r2SCAN predicts that ordered W0.625Mo0.375 (No. 3) (at 16 GPa) has a longest Mo–neighbour distance in the first coordination sphere of 2.702 Å and a (V − V_0)/V_0 of -4.681 %.
rev-vdW-DF2 gives ordered CdS0.5Se0.5 (No. 123) a ΔE_f of -0.5 eV/atom.
PBEsol gives NaMgAs (No. 129) (-1.5% biaxial strain in the (001) plane) a lowest ω_opt(Γ) (< 0 if imaginary) of 92.98 cm⁻¹.
In the lab, unstrained SrTiO3 (cubic perovskite, Pm-3m) shows a highest zone-centre phonon of 546 cm⁻¹ (earlier experimental reports). rigid-ion Morse (force field) predicts that cubic strontium titanate (No. 221) (+2% uniaxial strain along [001]) (remark: without LO-TO splitting) has a top zone-centre optical mode of 692 cm⁻¹.
PBEsol predicts that MnFeCoNi (No. 99) has an average DOS within approximately ±0.2 eV of the Fermi level of 1.070 states/eV per atom, a mean Fermi velocity ⟨v_F⟩ of 2.586 10⁵ m/s, a spin polarisation of the electronic states near the Fermi level of 13.64 % and a highest spin magnetic moment among all atomic sites of 2.206 μ_B.
r2SCAN predicts that NaBiNb2O6 (No. 225) has a ΔE_f of -2.3 eV/atom.
LDA predicts that TaVSi4 (No. 3) (+2% biaxial strain in the (001) plane) (remark: doubtful) has an energy difference ΔE with respect to the unstrained lattice of 15.18 meV atom⁻¹.
PBEsol predicts that γ-lithium beryllium silicate (-1% biaxial strain in the (001) plane) has a conduction-band effective mass of 0.57 m_e.
r2SCAN gives ordered CdS0.5Se0.25Te0.25 (No. 47) a crystal density of 6.467 g/cm3, an average nearest-neighbour interatomic distance of 2.801 Å, a lattice constant a of 4.023 Å, a b lattice parameter of 5.691 Å, a c lattice constant of 8.079 Å and a ⟨d_NN⟩ (Cd site, 6-fold coordination) of 2.850 Å.
PET-OMat-S (machine-learned potential) gives ordered GaTe0.5Se0.5 (No. 156) (P3m1 order with 33% unlike pairs) (remark: doubtful: it includes the strain energy of another functional's geometry) a ΔE_f of -0.4 eV/atom.
As measured, MgTiO3 (geikielite, rhombohedral, R-3) has a formation enthalpy of -1573 kJ/mol (298 K). PBEsol predicts that magnesium titanate (No. 221) has a ΔE_f of -2.6 eV/atom.
PBEsol predicts that Al3Ga3P2As4 (No. 8) has an average volume per atom of 22 Å³/atom.